First-principles data

compound & space group & system & theory & remark & result & experimental value \\
\hline
WAs$_{2}$ & C2/m & - & DFT-PBEsol & - & atomic volume 16.7 A^3/atom & - \\
Th$_{2}$SbN$_{2}$ & I4/mmm & biaxial ε$_{∥}$ = -3%, (001) plane & CHGNet 0.3.0 (machine-learned potential) & - & atomic volume 22.0 A^3/atom & unstrained Th2SbN2 (I4/mmm): volume = 22.25 Å³/atom (diffraction) \\
c-HfO$_{2}$ & - & - & DFT-PBEsol & - & polycrystalline longitudinal sound velocity 6.261 km/s; v$_{t}$ (polycrystal) 3.305 km/s; θ$_{D}$^el 501.6 K & HfO2 (P21/c): Debye temperature = 484 K (polycrystal, from elastic constants, from sonic-resonance elastic moduli) \\
LiZn$_{2}$ & P6/mmm & - & PBE+D3(BJ) & - & atomic volume 14.2 A^3/atom & - \\
Pb2ZrTiO6 & P4mm & +1.2% biaxial strain in the (001) plane & DFT-PBEsol & - & lattice parameter a 4.037 Å; cell parameter along the c axis 8.289 Å; density ρ 7.984 g/cm³; mean nearest-neighbour distance 2.073 Å; d$_{min}$(Ti–first shell) 1.773 Å; longest Ti–X distance (X = first-shell neighbor) 1.773 Å & - \\
ZrNbCu$_{2}$ & Amm2 & - & PET-OMat-S (machine-learned potential) & - & atomic volume 16.3 A^3/atom & - \\
CuH$_{2}$ & P4$_{2}$/mnm & - & WC & - & average DOS within approximately ±0.2 eV of the Fermi level 0.155 states/eV per atom & - \\
MoRh$_{3}$ & Pm-3m & - & MACE-MPA-0 (machine-learned potential) & - & atomic volume 14.4 A^3/atom & MoRh3 (P63/mmc): volume = 14.02 Å³/atom (diffraction) \\
ScNbO$_{4}$ & P-4m2 & under 15 GPa pressure & DFT-PBE & - & volume change -7.368 % & - \\
MoCrS$_{2}$Se$_{2}$ & P3m1 & biaxial ε$_{∥}$ = -1.2%, (0001) plane & rev-vdW-DF2 & - & computed lowest direct band-gap energy E$_{dir}$ 0.725 eV & - \\
AlN & - & 2D form & DFT-PBE & - & in-plane ⟨Y$_{2D}$⟩ 113.9 N/m & - \\
ordered In$_{0.375}$Ga$_{0.625}$N & Pm & - & GFN1-xTB (tight binding) & - & atomic volume 14.4 A^3/atom & - \\
Ga$_{3}$PAs$_{2}$ & I-4m2 & - & DFT-PBE & - & single-crystal elastic constant C33 107.1 GPa; single-crystal elastic constant C44 54.95 GPa; Poisson's ratio (Hill) 0.227; empirically predicted hardness H$_{V}$ 6.635 GPa; polycrystalline longitudinal sound velocity 5.117 km/s; v$_{t}$ (polycrystal) 3.042 km/s & - \\
zinc-blende ZnS & - & - & DFT-PBEsol & without LO-TO splitting & top zone-centre optical mode 277 cm^-1 & highest zone-centre phonon = 278 cm⁻¹ (at 16 K, by Raman scattering) \\
Na$_{3}$CuI$_{4}$ & R-3m & - & PET-OMat-S (machine-learned potential) & - & enthalpy of formation -1.00 eV/atom & - \\
CoPtNi2Al4 & I4/mmm & - & revPBE & doubtful: it includes the strain energy of another functional's geometry & enthalpy of formation -0.68 eV/atom & - \\
InC & P6$_{3}$/mmc & - & DFT-r2SCAN & without LO-TO splitting & top zone-centre optical mode 477 cm^-1 & - \\
KLaSn$_{2}$O$_{6}$ & I-42m & - & MACE-MPA-0 (machine-learned potential) & without LO-TO splitting & top zone-centre optical mode 697 cm^-1 & - \\
ZnCo6P4 & P-6m2 & - & DFT-r2SCAN & - & average DOS within approximately ±0.4 eV of the Fermi level 0.551 states/eV per atom & - \\
AlBN$_{2}$ & Amm2 & - & PBE+D3(BJ) & - & atomic volume 11.3 A^3/atom & - \\
TaMoC$_{2}$ & P-3m1 & - & DFT-PBE & - & bulk modulus K 321 GPa & - \\
La$_{2}$CuS$_{4}$ & I4/mmm & - & SevenNet-0 (machine-learned potential) & - & lowest optical phonon frequency at Γ (imaginary shown as negative) -78.81 cm^-1 & - \\
Mg$_{6}$VMn$_{6}$ & C222 & - & DFT-PBE & - & net magnetization 0.21 μB per atom & - \\
RuIrGeSi & P4mm & - & DFT-PBEsol & - & θ$_{D}$^el 318.6 K & - \\
Cd3Ga8 & Immm & - & DFT-r2SCAN & - & enthalpy of formation 0.11 eV/atom & - \\
Nb$_{3}$WO$_{8}$ & Cmmm & +2% biaxial strain parallel to (010), zero out-of-plane strain & DFT-r2SCAN & - & computed electronic band gap 0.00 eV & - \\
GaAlNAs & P3m1 & +2.4% uniaxial deformation along [11-20], cell otherwise fixed & MACE-MPA-0 (machine-learned potential) & - & strain energy 3.897 meV atom⁻¹; uniaxial tensile stress (negative in compression) 3.192 GPa & - \\
SnNbS2Se2 & P3m1 & - & rev-vdW-DF2 & doubtful & average DOS within approximately ±0.4 eV of the Fermi level 0.525 states/eV per atom & - \\
Li3GeC2 & Imm2 & on the lattice of Li3SiC2 & DFT-PBE & - & mean nearest-neighbour distance 1.887 Å; average distance from the Ge site to the atoms in its nearest-neighbour shell 1.781 Å & - \\
LaCuSTe & P2$_{1}$/c & biaxial ε$_{∥}$ = +1.5%, (010) plane & rev-vdW-DF2 & - & computed electronic band gap 0.43 eV & - \\
ordered Sc$_{0.8}$Al$_{0.2}$N & R-3m & biaxial ε$_{∥}$ = -3.6%, (0001) plane & DFT-PBE & - & strain perpendicular to the (0001) plane 1.432 % & - \\
half-Heusler HfPdSn & - & - & PET-OMat-S (machine-learned potential) & - & atomic volume 21.4 A^3/atom & volume = 20.83 Å³/atom (diffraction) \\